Compound & Symmetry & Case & Functional & Result & experiment \\
\hline
Ru2CoNi2Al3 & R3m & +1% uniaxial strain along [1-100] & HSE06 hybrid DFT & calculated band gap 0.0 eV & - \\
Nb2AlGa & Fdd2 & - & MACE-MPA-0 (machine-learned potential) & energy relative to the P2/c order -10.78 meV/atom & - \\
NaGaCr2O8 & C2/m & +2.4% biaxial strain in the (100) plane & r2SCAN0 & calculated smallest direct gap 4.581 eV & - \\
C4H8N2S2 & C2/c & at 6 GPa & PET-MAD-S 1.6+D3(BJ) (machine-learned potential) & volume 7 Å³/atom & C4H8N2S2 (C2/c) at ambient pressure: volume = 9.57 Å³/atom (273 K, diffraction) \\